DFT results

| compound | space group | system | method | volume [Å³ per atom] | observed |
|---|---|---|---|---|---|
| Ag2Cd | Immm | -1.2% biaxial strain in the (001) plane | PBE | 18.7 | - |
| HfO8Si2Sn | I-4m2, no. 119 | - | LAK | 10.7 | - |
| tetragonal LaOCl | P4/nmm | -1.5% biaxial strain in the (001) plane | CHGNet 0.3.0+D3(BJ) (machine-learned potential) | 18.9 | unstrained LaOCl (P4/nmm): volume = 19.46 Å³/atom (diffraction) |
| Al2MgO4 spinel | Fd-3m, no. 227 | - | MACE-MPA-0 (machine-learned potential) | 9.7 | volume = 9.42 Å³/atom (diffraction) |
| NbSbSr2Te6 | P-3m1, no. 164 | - | MACE-MPA-0 (machine-learned potential) | 34.6 | - |
| AlInN3Sc | P3m1, no. 156 | - | AM05 | 10.7 | - |
| ordered W0.5Mo0.5Ge0.5Si1.5 | P4mm, no. 99 | - | LDA | 13.6 | - |
| Ge2S3Sn | P4/mmm, no. 123 | - | SevenNet-0 (machine-learned potential) | 22.1 | - |
| Hg2Se4Ti | I-4, no. 82 | - | PBEsol | 26.6 | - |
| Pb2SeTe2Zn | P3m1, no. 156 | at 3 GPa | LDA | 25.9 | - |
| ordered In0.8Ga0.2Sb | Imm2, no. 44 | - | r²SCAN | 33.9 | - |
| ordered InGa0.5Al0.5O3 | Cm, no. 8 | uniaxial strain ε = -2.4% along [100] | PBE | 12.0 | - |